Simulation summary

According to the study of a defect (r2SCAN+rVV10, against HSE06's band edges, with one trapped carrier's self-interaction removed), Sb replacing Te in wurtzite cadmium(II) telluride [P63mc, #186] has a defect's formation energy in mid-gap, under the growth that favours it of 0.62 eV.

According to r²SCAN, LiCu6O8 [Fm-3m, #225] has a formation energy of -0.80 eV per atom.

According to r2SCAN+rVV10, NiIn8Se7 [R3m, #160] has a net magnetic moment of 0.00 μB per atom.

At the r2SCAN+rVV10 level, BaNd2S4 [Pnma, #62] shows a bulk modulus of 46 GPa.

At the HSE06 level, Ba2LaSbO6 [C2/m] shows a calculated band gap of 5.80 eV.

At the HSE06 level, Na4AlSe3 [C2/m] shows a calculated least direct gap of 2.86 eV and a calculated band gap with spin-orbit coupling of 2.84 eV.

According to r²SCAN, NaAg3O4 [Pm-3n, #223] has a volume of 12.7 Å³ per atom.

When CuAlBr4 (P-42c) is measured, the volume is 29.04 Å³/atom (293 K, diffraction). At the r2SCAN+rVV10 level, CuAlBr4 [P-42c] shows a volume of 27.8 Å³ per atom.

According to r²SCAN, KNbO2 [P63/mmc, #194] (gap: HSE06, wavelength: 589, thickness: 500) has a calculated Kane energy of the transition across the least direct gap of 2.97 eV.

At the r2SCAN+rVV10 level, arsenious sulfide [Ia-3, #206] shows a net magnetic moment of 0.00 μB per atom.

According to r2SCAN+U ΔSCF, scaled to measurement, N-wollastonite (YSiO2N) [C2/c, #15] has an estimated energy of Ce³⁺'s lowest 4f-5d absorption of 3.31 eV.

At the PET-MAD, by classical dynamics level, CsBa11Th4Au24Zn8 [P6/mmm] (temperature: 1200) shows a mean linear thermal expansion from 300 K to 1200 K in dynamics under a universal potential of 17.2 10⁻⁶/K.